With r2SCAN, we obtain for wurtzite MgS [P63mc] (remark: without LO-TO splitting) a top optical phonon of 340 cm⁻¹. Experimentally, MgS (Fm-3m) has a highest zone-centre phonon of 240 cm⁻¹ (infrared spectroscopy).